Simulation summary

As measured, Si (Fd-3m) has a volume of 20.02 Å³/atom (300 K, diffraction). We ran HSE on diamond cubic Si (Fd-3m) and found that its mean atomic volume is 20.1 A^3/atom.
We ran r²SCAN on HfW<sub>2</sub>O<sub>8</sub> (P2) and found that its mean atomic volume is 12.8 A^3/atom.
When WMoO<sub>2</sub>S<sub>2</sub> (Pmc2<sub>1</sub>) is calculated with r2SCAN+rVV10, the mean atomic volume is 14.3 A^3/atom.
We ran r²SCAN on CaYO2F (R3m) and found that its mean atomic volume is 15.2 A^3/atom.
When MnTaO4 (Cmmm) is calculated with r²SCAN, the mean atomic volume is 11.3 A^3/atom.
In the lab, Bi2O2(SeO3) (Aem2) shows a volume of 15.91 Å³/atom (293 K, diffraction). When α-Bi<sub>2</sub>O<sub>2</sub>(SeO<sub>3</sub>) is calculated with r2SCAN+rVV10, the mean atomic volume is 15.7 A^3/atom.
When MgZnGeO4 (Imma) is calculated with HSE, the mean atomic volume is 10.3 A^3/atom.
When ThPo<sub>2</sub>Te<sub>3</sub> (Cmcm) is calculated with r2SCAN+D4, the mean atomic volume is 40.9 A^3/atom.